crystal, space group, case, method, remark, result, measured
Ga, Cmce, "(010) surface, 11.5 Å film", r²SCAN+D3(BJ), -, work function Φ 4.7 eV, Ga (Cmce): work function 4.12 eV (photoelectric)
trigonal C1 Nb1 Ta1, P3m1, "Pb substituting for Ta (Pb_Ta), 11.1% Pb", PBEsol, -, a-axis length 3.112 Å; c 4.978 Å; average nearest-neighbor distance at the 3-coordinate dopant site 2.498 Å; relative variation of the volume per atom 1.499 %, -
Fe2CoNi, Cmcm, "(001) surface, 4.0 Å film", r2SCAN, -, work function Φ 4.8 eV, -
orthorhombic Ge1 O4 Si1, C2221, "N substituting for O (N_O) (site 2 of 2), 6.25% N", HSE06@PBE, -, calculated energy gap between occupied and unoccupied states 3.004 eV; net μ_spin per cell 1 Bohr magnetons; largest local magnetic moment (spin contribution) 0.295 Bohr magnetons, -
triclinic Sb4 Se1 Te5, P1, "neutral H interstitial (H_i), 30-atom cell", PBEsol, -, largest displacement of a host atom 0.253 Å, -
tetragonal Ge1 O8 Si1 Zr2, I-4, -, PBEsol, -, volume per atom 10 Å³ per atom, -
hexagonal N1 Na1 Sn1(11-20), P63mc, 6.6 Å film, LDA, -, conduction band minimum below the vacuum level 2.8 eV, -
Pt2Al3, P-3m1, "(10-10) surface, 3.6 Å film", r²SCAN+D3(BJ)-ATM, -, work function Φ 4.6 eV, -
monoclinic sodium tetrachlorobismuthate, C2/m, "sheet, 1 layer", PET-OMAD-S+D3(BJ) (machine-learned potential), -, cleaving energy 0.3 J/m2, -
rhombohedral Al1 Ga2 In1 O6, R3, -, HSE06@PBE, -, calculated band-gap energy 4.3 eV, -
FeB-type YPt, Pnma, -, r2SCAN, doubtful: it includes the strain energy of another functional's geometry, formation enthalpy -1.4 eV/atom, "formation enthalpy -208 kJ/mol (powder, direct synthesis calorimetry at 1473 K)"
TiSi2-type titanium digermanide(100), -, 4.9 Å film, LDA, -, average DOS within approximately ±0.2 eV of the Fermi level 0.533 states/eV per atom, -